compound; space group; case; expt.; functional; remark; theoretical Eg^dir [eV]
Li4CdP2; R-3m; (11-20) surface, 10.9 Å film; -; HSE06@PBE; -; 1.552
Al2GaCaAs(11-20) surface; P3m1, No. 156; film 4.2 angstroms in thickness; -; PBE; -; 0.758
NaCl-type sodium iodide(1 1 0) surface; -; film 11.3 angstroms in thickness; bulk NaI (Fm-3m): band gap = 5.9 eV (at an uncertain temperature); HSEsol; -; 4.145
γ-P3N5; Imm2; (100) surface, 5.2 Å film; -; LDA; -; 1.862
zinc tungstate; -; (001) thin film, thickness of about 7 Å, with substitution of the outermost O by S; -; HSE06; -; 2.785
CdGeO3; R-3c; (11-20) surface, 5.3 Å film; -; HSE06@PBE; -; 2.727
rutile SnO2; P42/mnm; -; band gap = 3.6 eV (n-type); rSCAN; -; 1.548
CaF2; -; (111) film, about 13 Å thick, with Br for the outermost F; -; HSE06@PBE; -; 5.410
ZnMg2O3(0 0 1) surface; I4/mmm, No. 139; film 12.7 angstroms in thickness; -; PBEsol; -; 3.168
zinc selenide; -; (110) thin film, thickness of about 12 Å, with substitution of the outermost Se by S; -; PBE; -; 1.599
zinc sulfide; -; (10-10) thin film, thickness of about 10 Å, with substitution of the outermost S by Se; -; HSE06@PBE; -; 2.757
CSi2(1 1 0) surface; Imma, No. 74; film 6.4 angstroms in thickness; -; PBEsol; doubtful: the gap is so narrow that the bands may be crossed or inverted; 0.287
AgInCl4; C2/m; sheet, 2 layers; -; HSE06; -; 3.378
BaSiN2; Cmce; -; optical gap = 4.1 eV (roughly, at an unstated temperature); HSE06@PBE; -; 4.322
pyrite-type RuS2; Pa-3; (001) surface, 11.2 Å film; bulk RuS2 (Pa-3): smallest direct gap = 1.85 eV; LDA; -; 0.949
SnZrS4; P2/m, No. 10; ultrathin sheet, 1-layer slab; -; PW91; -; 0.823
MoIn2O6(0 0 1) surface; P4_2/mnm, No. 136; film 19.3 angstroms in thickness; -; PBEsol0; -; 3.091
AlScY2O6; -; (11-20) thin film, slab thickness of about 8 Å; -; HSEsol; -; 5.226
GeSiN2O(0 1 0) surface; Cc, No. 9; film 8.4 angstroms in thickness; -; HSE06@PBE; -; 3.781
SnBeS2; Cm; -; -; LDA; -; 2.034
alpha-quartz beryllium fluoride(0001) surface; P3_121, No. 152; film 10.4 angstroms in thickness; -; PW91; -; 7.266
indium(I) iodide; Cmcm, No. 63; ultrathin sheet, 3 monolayers; -; PBE0@PBE; -; 2.605
germanium phosphide; C2/m, No. 12; -; band gap = 0.9 eV; PBE+rVV10L; -; 0.369
Pb2SSe; P3m1; (11-20) surface, 10.4 Å film; bulk PbS0.5Se0.5 (alloy, Fm-3m): band gap = 0.33 eV (300 K); HSE06; -; 0.940